DFT results

LaO2 (space group C2/m) | r²SCAN (remark: without LO-TO splitting) | highest zone-center phonon 869 cm⁻¹
Cu2GeS3 (space group Imm2), uniaxial [001] strain of +2.4% | r²SCAN (remark: without LO-TO splitting) | highest zone-center phonon 396 cm⁻¹
rock-salt HfN, [110]–[001] shear strain: +5.4% | HSE (remark: without LO-TO splitting) | highest zone-center phonon 515 cm⁻¹
HfTi2GeO8 (space group Cmm2) | GGA-PBEsol (remark: without LO-TO splitting) | highest zone-center phonon 796 cm⁻¹
ordered Ta0.5Nb0.5Bi (space group Pmm2), +2% (010) biaxial strain | N12 (remark: without LO-TO splitting) | highest zone-center phonon 215 cm⁻¹
AlMo4 (space group I4/m) | PET-MAD-S 1.6 (machine-learned potential) (remark: without LO-TO splitting) | highest zone-center phonon 309 cm⁻¹
Mg2CdHg4Te7 (space group R3m) | PET-OMat-S+D3(BJ) (machine-learned potential) (remark: without LO-TO splitting) | highest zone-center phonon 264 cm⁻¹
PbO2 (space group C2/m), at 3 GPa | SevenNet-0 (machine-learned potential) (remark: without LO-TO splitting) | highest zone-center phonon 594 cm⁻¹; vs measured: PbO2 (P42/mnm) at ambient pressure: highest zone-centre phonon 653 cm⁻¹ (Raman)
In2GaAl2Sb5 (space group R3m) | PET-OMat-S (machine-learned potential) (remark: without LO-TO splitting) | highest zone-center phonon 307 cm⁻¹
ordered Cd0.25Zn0.75Se (space group Pm) | r²SCAN (remark: without LO-TO splitting) | highest zone-center phonon 224 cm⁻¹
LuWN3 (space group Pm) | GGA-PBEsol (remark: without LO-TO splitting) | highest zone-center phonon 910 cm⁻¹
NaBaSF (space group P4/nmm) | r²SCAN+D3(BJ) (remark: without LO-TO splitting) | highest zone-center phonon 327 cm⁻¹
HgAlSCl (space group P3m1) | r²SCAN+D3(BJ) (remark: without LO-TO splitting) | highest zone-center phonon 598 cm⁻¹
RbK2TlBr4 (space group P2/m) | SevenNet-l3i5 (machine-learned potential) (remark: without LO-TO splitting) | highest zone-center phonon 108 cm⁻¹
TiMo3Se2Te6 (space group P3m1), uniaxial [1-100] strain of -1% | r²SCAN+rVV10 (remark: without LO-TO splitting) | highest zone-center phonon 328 cm⁻¹
Ga2S2Se (space group Cc) | Hartree-Fock (remark: without LO-TO splitting) | highest zone-center phonon 428 cm⁻¹
Ba2ScAuO6 (space group Fm-3m) | MACE-MPA-0 (machine-learned potential) (remark: without LO-TO splitting) | highest zone-center phonon 638 cm⁻¹
CdZn2STe2 (space group I-4m2), uniaxial [001] strain of -3% | MACE-MPA-0 (machine-learned potential) (remark: without LO-TO splitting) | highest zone-center phonon 231 cm⁻¹
CN (space group Pnnm), +0.5% biaxial strain in the (010) plane | GGA-PBEsol (remark: without LO-TO splitting) | highest zone-center phonon 1313 cm⁻¹; vs measured: unstrained CN (Pbca): highest zone-centre phonon 2340 cm⁻¹ (20 K, Raman spectroscopy)
Hg4ZnS4Te (space group Imm2), cell parameters taken from Cd4ZnS4Te | r²SCAN (remark: without LO-TO splitting) | highest zone-center phonon 277 cm⁻¹
Nb2Pt (space group I4/mcm), -1.6% biaxial strain in the (001) plane | r²SCAN (remark: without LO-TO splitting) | highest zone-center phonon 261 cm⁻¹
ordered Sn0.9Si0.1 (space group R3m), +2% (0001) biaxial strain | PET-MAD-S 1.6 (machine-learned potential) (remark: without LO-TO splitting) | highest zone-center phonon 309 cm⁻¹
Cs2KRuH6 (space group Fm-3m) | r²SCAN (remark: doubtful: the run may have ended in a false, metastable or unconverged electronic or spin state; without LO-TO splitting) | highest zone-center phonon 1956 cm⁻¹
SrCaNBr (space group R-3m), cell parameters taken from SrCaNI | GGA-PBEsol (remark: without LO-TO splitting) | highest zone-center phonon 428 cm⁻¹
InSi3C3N (space group Pm) | GGA-PBEsol (remark: without LO-TO splitting) | highest zone-center phonon 840 cm⁻¹
CrB-type TaB | MACE-MPA-0 (machine-learned potential) (remark: without LO-TO splitting) | highest zone-center phonon 570 cm⁻¹
alpha-N (space group Pa-3), pressurized to 3 GPa | HSE06+D3 (remark: without LO-TO splitting) | highest zone-center phonon 2572 cm⁻¹; vs measured: N2 (Pa-3) at ambient pressure: highest zone-centre phonon 2328 cm⁻¹ (Raman)
GaAl4As5 (space group I-4m2) | GGA-PBEsol (remark: without LO-TO splitting) | highest zone-center phonon 386 cm⁻¹
Mg6TiO8 (space group Fm-3m), uniaxial [001] strain of +0.75% | HSE (remark: without LO-TO splitting) | highest zone-center phonon 684 cm⁻¹
CrCuTe4 (space group P2/m), -1.5% (100) biaxial strain | MACE-MPA-0 (machine-learned potential) (remark: without LO-TO splitting) | highest zone-center phonon 211 cm⁻¹
BaPd2Sn2 (space group C2/m), uniaxial [100] strain of +1.6% | r²SCAN (remark: without LO-TO splitting) | highest zone-center phonon 180 cm⁻¹
Ti5In (space group P-62m), -1% (0001) biaxial strain | r²SCAN (remark: without LO-TO splitting) | highest zone-center phonon 266 cm⁻¹